Cr1 Mo7 in R-3m, rhombohedral by HSE03 => density of states within about 0.4 eV of the Fermi level 0.527 states/eV per atom
Ba1 Mg1 Zn2 in R-3m, rhombohedral, Ag substitutional on Mg, 25% Ag substitution by HSE06 => density of states within about 0.4 eV of the Fermi level 0.573 states/eV per atom
Cr3Si-type Ti3Pt, Pb substitutional on Ti, 1/24 substitution by PBEsol => substitution energy 1.22 eV
Mg1 Sr1 Zn2 in R-3m, rhombohedral by LDA => density of states within about 0.2 eV of the Fermi level 0.596 states/eV per atom, mean Fermi velocity 5.304 10⁵ m/s
Ba2 Ir1 O4(100) slab in I4/mmm, tetragonal, 4.0 Å thick by SCAN+rVV10 => density of states within about 0.2 eV of the Fermi level 0.652 states/eV per atom
Ti4TaRu5 in P4/mmm, (110) surface, 8.7 Å film by PBEsol => work function 4.64 eV
Hf6VBi2 in P31m by rev-vdW-DF2 => density of states within about 0.4 eV of the Fermi level 0.786 states/eV per atom
zircon-type ScVO4(110) slab, 12.0 Å thick by BLYP => theoretical smallest direct gap 2.586 eV [experiment: bulk ScVO4 (I41/amd): optical gap 3.49 eV (77 K, lowest band of the luminescence excitation spectrum)]
B2 CoAl, Mn substitutional on Al, 6.25% Mn substitution by SOGGA11 => density of states within about 0.4 eV of the Fermi level 0.569 states/eV per atom, spin polarisation near the Fermi level 15.92 %, net spin moment of the cell 5.028 μB, largest spin moment on one atom 3.088 μB
Cu4 Mn1 Pd4, (110) film, slab thickness of about 11 Å, surface indexed in the ordered cell by PBEsol => lattice constant a 3.801 Å, lattice constant b 11.11 Å, mean distance to the nearest neighbour 2.534 Å, height between the outermost atoms 9.126 Å
Li1 S1 Sb1(010) slab in P2_1/m, monoclinic, 10.9 Å thick by HSEsol => work function 4.35 eV
Ca1 F6 In1 Li1 in P3, trigonal by r2SCAN => volume 10.9 Å³/atom
Si2 Ti1 in P3_212, trigonal, Pb substitutional on Ti, 1/9 substitution by LDA => density of states within about 0.4 eV of the Fermi level 0.410 states/eV per atom
Ga1 Pt1 Si1 in P4/nmm, tetragonal by MS0 => density of states within about 0.4 eV of the Fermi level 0.307 states/eV per atom
Ta3W2Ru in P4/mmm, (101) surface, 12.1 Å film by PBEsol => theoretical band gap 0.00 eV
LiAg3Cu2P2S8 in C2 by PBEsol => formation energy -0.37 eV/atom
cubic Ti2C by PBEsol => density of states within about 0.4 eV of the Fermi level 0.522 states/eV per atom
Mo1 Nb1 in Pm-3m, cubic by r2SCAN => volume 16.7 Å³/atom
Al5 As4 Ga3 P4 in R3m, rhombohedral, neutral P-site vacancy (site 3 of 4), supercell of 48 atoms by PBEsol (remark: doubtful) => net spin moment of the cell 0.375 μB, largest spin moment on one atom 0.034 μB
S4 Se4 Sn3 W1 in R3m, rhombohedral, neutral S-site vacancy (next to 3 Sn), relative to the pure elements, supercell of 48 atoms by MS-B86bl (remark: doubtful: it includes the strain energy of another functional's geometry) => formation energy -0.56 eV
Sc3AuIn2 in P4/mmm, (110) surface, 9.4 Å film by r2SCAN+SOC (remark: doubtful) => density of states within about 0.2 eV of the Fermi level 0.826 states/eV per atom
Cu2 Mg1 Zn4 in I4/mmm, tetragonal, Ga substitutional on Mg, 1/4 substitution by r2SCAN+rVV10 => density of states within about 0.4 eV of the Fermi level 0.295 states/eV per atom
Al3 Cu7 Ru2 in P3m1, trigonal, neutral Cu-site vacancy (next to 3 Al and 8 Cu), supercell of 36 atoms by r2SCAN => mean outward shift of the defect site's first shell of neighbours -0.086 Å, largest shift of a host atom 0.270 Å
Ba4 Nb3 O12 Sc1 in Im-3m, cubic by r2SCAN => density of states within about 0.4 eV of the Fermi level 0.252 states/eV per atom